First-principles data

Pt4Ge5 in Pmn21 by r2SCAN -> cell volume per atom 17.2 Å³ per atom
NiGa2Sb3 in P3m1, #156 by r2SCAN+rVV10 -> cell volume per atom 24.4 Å³ per atom
BaMo4Sb12 in Im-3 by r2SCAN -> cell volume per atom 27.2 Å³ per atom
Ge2ClF3 in P2_12_12_1, #19 by r2SCAN -> cell volume per atom 19.9 Å³ per atom
LiMo2O4 in Imma, #74 by r2SCAN+U -> cell volume per atom 11.9 Å³ per atom
α-SnO in P4/nmm, no spin by r2SCAN -> cell volume per atom 17.9 Å³ per atom; vs experimental value: SnO (P4/nmm): volume 18.13 Å³/atom (296 K, diffraction)
In2GeS5 in C2/m, #12 by r2SCAN -> cell volume per atom 24.5 Å³ per atom
Ba2Y2S5 in I4/mmm, #139 by r2SCAN -> cell volume per atom 30.4 Å³ per atom
Be7B2C3 in P6_3mc, #186 by r2SCANh -> cell volume per atom 6.9 Å³ per atom
AlC3N5 in P2_12_12_1, #19 by r2SCAN+rVV10 -> cell volume per atom 9.5 Å³ per atom
Ti2RuO6 in P2_1/c, #14 by r2SCAN+U -> cell volume per atom 10.5 Å³ per atom
PmScSiO5 in P212121 by r2SCAN -> cell volume per atom 12.3 Å³ per atom
CuNi2PtO5 in C2/m by r2SCAN+U -> cell volume per atom 10.7 Å³ per atom
ZrNb3Fe8 in I-42d, #122 by r2SCAN -> cell volume per atom 14.0 Å³ per atom
Ba4Ag2PbBi2Te4Se2 in R-3m, #166 by r2SCAN+rVV10 -> cell volume per atom 36.0 Å³ per atom
SrGa2GeN4 in P6_122, #178 by r2SCAN -> cell volume per atom 13.0 Å³ per atom